DFT results

Zn5STe4 (R3m) was studied in DFT (PBEsol), where its formation energy equals -0.44 eV/atom. Within DFT (PBEsol), Ga3NPSb (P3m1, No. 156) is found to have a K0 of 76 GPa. Pt3SiGe (Cmcm, No. 63) was studied in PET-OMat-S (machine-learned potential), where its vt (polycrystal) equals 1.934 km s⁻¹ and its Debye temperature from elastic wave velocities equals 257.7 K. CaMg2S3 (Immm, No. 71) was studied in r2SCAN meta-GGA, where its volume equals 19.5 A^3/atom. Gd3ScO (Pm-3m, No. 221) (under biaxial strain of +2.4% in the (001) plane) was studied in PBEsol+SOC (remark: not the ground state), where its net magnetic moment μ equals 4.30 Bohr magnetons per atom. Within r2SCAN meta-GGA, hexagonal diamond Si (+1% axial strain in the [0001] direction) is found to have a volume of 20.3 A^3/atom. When unstrained Si (Fd-3m) is measured, the volume is 20.02 Å³/atom (diffraction). Within r2SCAN meta-GGA, Mn2InGa (P4/mmm, No. 123) (cell parameters taken from Ti2InGa) is found to have a net magnetic moment μ of 1.88 Bohr magnetons per atom. Within DFT-LDA, BaSr2O3 (Immm) is found to have a volume of 17.5 A^3/atom. MgAg2SiSe4 (I-42m, No. 121) (-3% axial strain in the [001] direction) was studied in DFT (PBEsol), where its volume equals 24.4 A^3/atom. Within SevenNet-l3i5 (machine-learned potential), Ti2TaRh3 (P4/mmm, No. 123) is found to have a formation energy of -0.66 eV/atom. Within MACE-MPA-0 (machine-learned potential), CaSb2TiO6 (R3, No. 146) is found to have a volume of 15.6 A^3/atom. Ca2GeO4 (Pbam, No. 55) was studied in r2SCAN meta-GGA, where its formation energy equals -2.68 eV/atom. Within DFT-LDA, B1 BaO (pressurized to 4 GPa) is found to have a mean high-frequency relative permittivity of 4.327, a zero-frequency electronic refractive index (directional average) of 2.080 and a refractive index difference ne − no of 0.000. Experiment gives BaO (Fm-3m) at ambient pressure an electronic permittivity of 4 (square of refractive index) and a refractive index of 1.98 (at 589.3 nm, 293 K). Within DFT (PBEsol), WTiV2C4 (Pmm2, No. 25) (remark: without LO-TO splitting) is found to have a highest Γ-point phonon frequency of 650 cm-1. Within MACE-MPA-0 (machine-learned potential), SrNiRuGe2 (I-4m2, No. 119) (under biaxial strain of +3% in the (001) plane) is found to have a volume of 19.5 A^3/atom. TaNbTiSnS8 (P-1, No. 2) was studied in r2SCAN+rVV10, where its electronic DOS in a window of about ±0.4 eV centered on the Fermi energy equals 0.414 states/eV per atom. Within PET-OMAD-S (machine-learned potential), GeSiO4 (Cmmm) (at 16 GPa) is found to have a directionally averaged lattice thermal conductivity κL at 300 K of 72.05 W/(m·K) and a mean κ_lat of the monoisotopic crystal at T = 300 K of 77.31 W/(m·K). Within HSEsol, Mn3CoSn8 (P422, No. 89) is found to have a net magnetic moment μ of 0.14 Bohr magnetons per atom. ScAlN2 (Pmc21) (-0.75% uniaxial strain along [010]) was studied in HSE06 hybrid DFT, where its calculated band gap Eg equals 3.05 eV. Within HISS, CaPbWO6 (P312) (on the lattice of SrPbWO6) is found to have a calculated band gap Eg of 3.46 eV. Within HSE06 hybrid DFT, TaVCN (P6_3mc, No. 186) is found to have an electronic DOS in a window of about ±0.2 eV centered on the Fermi energy of 0.288 states/eV per atom. CdPbAs2 (P-4m2, No. 115) was studied in HSE06 hybrid DFT (remark: doubtful: it includes the strain energy of another functional's geometry), where its formation energy equals -0.04 eV/atom. Within PET-OMAD-S (machine-learned potential), alpha-B (R-3m, No. 166) (+0.75% axial strain in the [11-20] direction) is found to have a directionally averaged lattice thermal conductivity κL at 300 K of 118.6 W/(m·K), an in-plane (⊥ c) lattice thermal conductivity at 300 K of 102.5 W/(m·K), a lattice thermal conductivity in the c direction at 300 K of 150.7 W/(m·K) and a mean κ_lat of the monoisotopic crystal at T = 300 K of 144.1 W/(m·K). Measurements on unstrained B (phase not stated) find a thermal conductivity of 27 W/(m K) (crystalline) and a thermal conductivity of 28.6 W/(m K) (polycrystal, 293 K). Measurements on unstrained B (rhombic) find a thermal conductivity of 27.4 W/(m K) (298 K). Within HSE12s, Pd2AuAl3 (P4/mmm, No. 123) (cell parameters taken from Pd2NiAl3) is found to have an electronic DOS in a window of about ±0.2 eV centered on the Fermi energy of 0.201 states/eV per atom. Within HSE06 hybrid DFT, BaAlGaPo4 (I222) is found to have a volume of 38.2 A^3/atom. Within DFT (PBEsol), Sr4Sb2O (I4mm) is found to have an elastic stiffness coefficient c13 of 25.76 GPa, an elastic stiffness coefficient c33 of 55.87 GPa, an elastic stiffness coefficient c44 of 24.87 GPa, a VRH Poisson's ratio of 0.234, a longitudinal sound velocity vl (polycrystalline) of 4.015 km s⁻¹ and a vt (polycrystal) of 2.367 km s⁻¹. SrBi2O4 (C2/m) (+0.75% biaxial strain in the (100) plane) was studied in HSE06+D3(BJ), where its calculated band gap Eg equals 3.72 eV. KGaSiS4 (I-4, No. 82) was studied in DD-RSH-CAM, where its calculated minimum direct energy gap equals 5.401 eV. MgZnPb2As4 (I-4) was studied in rev-vdW-DF2, where its calculated band gap Eg equals 0.00 eV. Within DFT (PBEsol), ε-TiO is found to have a calculated band gap Eg of 0.00 eV. Zr3Cu4Ga2 (P-62m, No. 189) was studied in HSE06 hybrid DFT, where its volume equals 16.2 A^3/atom. Within SOGGA, AlP2 (P6/mmm, No. 191) (remark: doubtful: it relaxed to a cell whose proportions differ from the given one's by over 8%) is found to have an electronic DOS in a window of about ±0.2 eV centered on the Fermi energy of 0.417 states/eV per atom and an average Fermi velocity of 12.46 10⁵ m/s.